Computed values

MoPt2Au2 [P-3m1], +2% uniaxial strain along [1-100], other dimensions held / DFT-r2SCAN / average distance from each atom to its closest neighbor: 2.759 Å / shortest center-to-vertex distance in the Au coordination polyhedron: 2.811 Å / first-shell Au bond distance (max.): 3.057 Å
monoclinic Cu2GeS3 [Cc], +1.6% uniaxial strain along [001], other dimensions held / PET-MAD-S 1.6 (machine-learned potential) / minimum optical phonon frequency ω_min at the Γ point (imaginary modes negative): 63.89 cm-1
CuAuSb4 [Fdd2] / r²SCAN+SOC / D(E) averaged from about 0.4 eV below to about 0.4 eV above EF: 0.408 states/eV per atom / ΔH_mix relative to CuSb2 (Pnnm) and AuSb2 (Pnnm): -4.895 meV per atom
Mg3Pt2ZnGa3 [P-62m] / DFT-PBEsol / E_form: -0.52 eV/atom
KBiSe2 [R3m], at a pressure of 6 GPa / DFT-r2SCAN / minimum optical phonon frequency ω_min at the Γ point (imaginary modes negative): 79.70 cm-1 / mean high-frequency relative permittivity: 8.315 / zero-frequency electronic refractive index (directional average): 2.884
kesterite Cu2ZnSnSe4, -2% equibiaxial strain in (001) / DFT-r2SCAN / minimum optical phonon frequency ω_min at the Γ point (imaginary modes negative): 60.62 cm-1 / isotropic average of the lattice thermal conductivity tensor at room temperature: 7.873 W m⁻¹ K⁻¹ / lattice thermal conductivity perpendicular to the c axis at room temperature: 7.785 W m⁻¹ K⁻¹ / c-axis component of the lattice thermal conductivity tensor at room temperature: 8.050 W m⁻¹ K⁻¹ / κl,avg (300 K, no isotope scattering): 7.963 W m⁻¹ K⁻¹; vs experiment: Cu2ZnSnSe4 (I-4): thermal conductivity = 3.75 W/(m K) (at slightly above 300 K, on a pressed powder); unstrained Cu2ZnSnSe4 (I-4): thermal conductivity = 3.2 W/(m K)
CaAg3Ga2 [Cmmm] / DFT-PBEsol (remark: without LO-TO splitting) / ω_max(Γ): 231 cm-1
MgY2HfO6 [R-3], on the lattice of MgLa2HfO6 / WC / calculated minimum direct band gap: 4.107 eV
KICl [Cm] / DFT-r2SCAN (remark: doubtful) / conduction-band effective mass: 1.16 m0
Pd5Al [C2/m] / LAK (remark: doubtful: it includes the strain energy of another functional's geometry) / E_form: -0.33 eV/atom
Sc2InSe [R3m] / DFT-HSE06 / mean atomic volume: 22.4 Å3/atom
CsSbCl6 [R-3] / WC / conduction-band effective mass: 1.08 m0
CsK3Au2Sb2 [Pm] / DFT-r2SCAN / cell parameter a: 6.375 Å / b lattice parameter: 6.786 Å / lattice parameter c: 7.081 Å / calculated density: 5.077 g/cm3 / average distance from each atom to its closest neighbor: 3.116 Å / lattice angle β of the conventional cell: 108.6 degrees
LiBeBi [P6_3mc] / DFT-r2SCAN / hole eff. mass (directional harmonic avg.): 0.167 m0
YInGaAlP4 [Pm] / DFT-PBEsol (remark: without LO-TO splitting) / ω_max(Γ): 423 cm-1
MgHg2ZnSe4 [P-42m] / PET-OMat-S (machine-learned potential) / minimum optical phonon frequency ω_min at the Γ point (imaginary modes negative): 19.79 cm-1
Na2CdGeSe3S [Cm] / DFT (LDA) (remark: doubtful: it includes the strain energy of another functional's geometry) / ΔH_mix relative to Na2CdGeSe4 (I-42m) and Na2CdGeS4 (I-42m): 2.860 meV per atom
AgNaSn2Cl6 [R3] / PET-MAD-S 1.6 (machine-learned potential) / E_form: -1.23 eV/atom
Zr2VB4 [Immm], using the Ta2VB4 cell parameters / DFT-PBEsol (remark: without LO-TO splitting) / ω_max(Γ): 1037 cm-1
V2CGe [P63/mmc], +3.38% shear strain between [1-100] and [11-20] / DFT-r2SCAN / D(E) averaged from about 0.2 eV below to about 0.2 eV above EF: 0.596 states/eV per atom / elastic strain energy: 3.785 meV per atom / σ_shear: 3.051 GPa
Hf4AsPTe4 [C2/m] / HSE06+D3(BJ) / calculated band gap: 0.00 eV
Hf4CF3 [Pm-3m] / DFT-PBEsol / minimum optical phonon frequency ω_min at the Γ point (imaginary modes negative): -239.9 cm-1
TaRuNiCu [P-1] / HSE12s / mean atomic volume: 13.1 Å3/atom
CaPdTe [F-43m] / PET-OMat-S (machine-learned potential) / longitudinal acoustic velocity (polycrystalline average): 3.932 km s⁻¹ / vt (polycrystal): 2.041 km s⁻¹ / elastic Debye temperature θD: 232.6 K
ordered Mg0.5Zn1.5OS [C2] / DFT-HSE06 / calculated band gap: 2.83 eV
ordered Sc0.4In0.4Al0.2N [R3m], at a pressure of 2 GPa / DFT-HSE06 / calculated minimum direct band gap: 3.467 eV
V2NP [P6_3/mmc] / HISS+SOC / calculated band gap: 0.00 eV
CdBe3STe3 [R3m] / MS0 / mean atomic volume: 23.0 Å3/atom
corundum-type V2O3 [R-3c], -2.4% biaxial strain in the (10-10) plane / PBEsol+DMFT / maximum long-time d-shell magnetic moment in the paramagnetic phase: 1.581 μB / largest equal-time local magnetic moment of any d shell: 2.041 μB / quasiparticle mass enhancement: 4.666
NdRuSi3 [I4mm] / PBEsol+U (remark: doubtful: the cell isn't fully relaxed) / calculated band gap: 0.00 eV
Ba2SrTeS2 [Cm] / TM (remark: doubtful) / conduction-band effective mass: 0.44 m0
ordered PtI0.5Br1.5 [P1], -3% equibiaxial strain in (001), other strain components zero / DFT-r2SCAN / elastic strain energy: 5.498 meV per atom / mean in-plane stress (negative in compression): -1.059 GPa